First-principles data

formula & space group & case & functional & remark & result & measured \\
\hline
NiPO3 & C2/m & neutral O vacancy (site 2 of 2), 30-atom cell & DFT (LDA) & not the ground state & total magnetic moment per cell 10 μB; largest atomic spin magnetic moment 1.500 μB & - \\
InAl2N2P & P3m1, #156 & neutral P-site vacancy (VP), 24-atom simulation cell & DFT (r2SCAN) & - & near-Fermi-level density of states (DOS, window half-width ≈ 0.4 eV) 0.118 states/eV per atom & - \\
ScAsSeTe2 & - & nanosheet & PW91 & doubtful & EA 5.2 eV & - \\
ordered PbS0.5Se0.5 & R-3m, #166 & (11-20)-oriented surface, t_film = 8.5 Å & LAK & - & calculated E_gap 1.6 eV & bulk PbS0.5Se0.5 (alloy, Fm-3m): band gap = 0.33 eV (300 K) \\
FeCoNi4B6 & Cm, #8 & - & DFT-PBEsol & - & magnetization M 0.0 μB/atom & - \\
BiSb3Se3Te3 & Pm, #6 & nanosheet, 3-layer-thick film & PET-OMat-S+D3(BJ) (machine-learned potential) & - & cleavage energy 0.4 J/m² & - \\
ordered In0.5Al1.5O3 & R3, #146 & neutral Al-site vacancy (VAl) (site 2 of 3), 40-atom supercell, referenced to the pure elements & DFT-PBEsol & - & formation energy 12.0 eV & - \\
3R-CuInO2 & - & (11-20)-oriented surface, t_film = 8.4 Å & DFT-PBE & - & E_vac − E_VBM 4.6 eV & - \\
Fe & Fm-3m & (001) surface, 6.8 Å film & DFT-PBEsol & doubtful & work function 5.0 eV & Fe (Im-3m): work function = 4.67 eV ((001) face) \\
ordered Hf0.5Zr0.5GeO4 & I-4m2, #119 & Sb atom occupying a Ge lattice site (SbGe) (site 1 of 2), substitution level 1/6 & SevenNet-0 (machine-learned potential) & - & substitutional energy 2.3 eV & - \\
W3Pd3Si2Ge & P-6, #174 & - & DFT (r2SCAN) & doubtful: it includes the strain energy of another functional's geometry & formation energy 0.0 eV per atom & - \\
ordered YCI0.5Br0.5 & Cm, #8 & nanosheet, 1L & PBE+D3(BJ) & - & mean distance to the closest neighbouring atom 2.211 angstrom; vertical distance between the top and bottom atoms 6.820 angstrom; unit-cell edge length a 3.811 angstrom; b-axis length 7.067 angstrom & - \\
ordered Si0.5Ge0.5 & Cm, #8 & (11-20) biaxial strain ε = -2% (a {110} plane of the underlying cubic structure) & DFT-PBEsol & - & unit-cell edge length a 6.654 angstrom; b-axis length 3.982 angstrom; cell length c 12.73 angstrom & - \\
BN & - & nanosheet & HSE06@PBE & - & calculated E_gap 5.6 eV & - \\
NbPt2Si3 & Pmc21, #26 & Zn atom occupying a Si lattice site (ZnSi) (next to 1 Nb, 5 Pt and 2 Si), substitution level 1/12 & DFT-PBEsol & - & unit-cell edge length a 3.544 angstrom; b-axis length 9.351 angstrom; cell length c 5.491 angstrom; ⟨d⟩ from the doped site to its 8 NNs 2.658 angstrom; volume change per atom 0.565 % & - \\
HfSi2N4 & Pm, #6 & - & GFN1-xTB (tight binding) & doubtful & effective mass of electrons 7.07 m₀ & - \\
MgZnTe2 & P3m1 & (11-20) surface, 11.2 Å film & PW91 & - & E_vac − E_VBM 5.6 eV & - \\
HfSiC2 & P3m1, #156 & neutral C-site vacancy (VC) (site 2 of 6), 36-atom simulation cell & DFT-PBE & doubtful: the moment doesn't fit the electron count, so bands are partly filled on this k-mesh & total magnetic moment per cell 0.875 μB; largest atomic spin magnetic moment 0.056 μB & - \\
InAlB4N6 & Cm & neutral B vacancy (site 2 of 4), 36-atom cell & DFT-PBEsol & - & average outward breathing displacement of the defect's nearest neighbours 0.267 angstrom; displacement d_max of the most displaced host atom 0.639 angstrom & - \\
NaBiS2 & R-3m, #166 & (11-20)-oriented surface, t_film = 6.0 Å & DFT-PBEsol & - & EA 4.0 eV & - \\
ordered ZnS0.2Se0.4Te0.4 & R3m, #160 & (11-20)-oriented surface, t_film = 4.1 Å & SevenNet-0 (machine-learned potential) & - & surface energy γ 0.2 J/m² & - \\
KBiF6 & Ia-3, #206 & neutral K-site vacancy (VK), 32-atom simulation cell & PBE+D3(BJ) & - & total magnetic moment per cell 1 μB; largest atomic spin magnetic moment 0.070 μB & - \\
kochkarite (PbBi4Te7) & P-3m1 & neutral Bi-on-Te antisite (site 3 of 4), 36-atom cell & DFT (LDA) & doubtful & total magnetic moment per cell 0.000 μB; largest atomic spin magnetic moment 0.000 μB & - \\
In3PSb2 & Imm2, #44 & - & PET-OMat-S (machine-learned potential) & - & V/N 33 Å3/atom & - \\
MgZr3 & Pm-3m & - & DFT-PBEsol & - & V/N 22 Å3/atom & - \\
MgEu & Pm-3m, #221 & (110)-oriented surface, t_film = 11.3 Å & DFT-PBE & - & mean distance to the closest neighbouring atom 3.386 angstrom; film thickness (nucleus to nucleus) 8.479 angstrom; minimum interatomic distance 3.357 angstrom & - \\
h-MgO & - & (11-20)-oriented surface, t_film = 8.7 Å & HSE06@PBE & - & calculated E_gap 4.6 eV & bulk MgO (phase not stated): band gap = 7.8 eV (bulk value, approximate) \\
TaV & P21/m, #11 & (100)-oriented surface, t_film = 8.3 Å & DFT-PBE & - & near-Fermi-level density of states (DOS, window half-width ≈ 0.2 eV) 1.631 states/eV per atom & - \\
wurtzite AlAs & P63mc & (10-10) surface, 3.5 Å film & revPBE & - & calculated E_gap 2.6 eV & bulk AlAs (F-43m): band gap = 2.17 eV (300 K) \\
WSSe & - & neutral W-site vacancy (VW) in a sheet, 36-atom simulation cell & DFT-PBE & doubtful & EA 4.7 eV & - \\
ordered Sn0.5Ge0.5 & P3m1, #156 & Mn atom occupying a Sn lattice site (MnSn), substitution level 1/18 & DFT-PBE & doubtful: the moment doesn't fit the electron count, so bands are partly filled on this k-mesh & calculated ε(lowest unoccupied) − ε(highest occupied) 0.000 eV & - \\
ordered CdSe0.5Te0.5 & P3m1, #156 & (11-20)-oriented surface, t_film = 8.9 Å & DFT (LDA) & - & E_vac − E_VBM 5.8 eV & - \\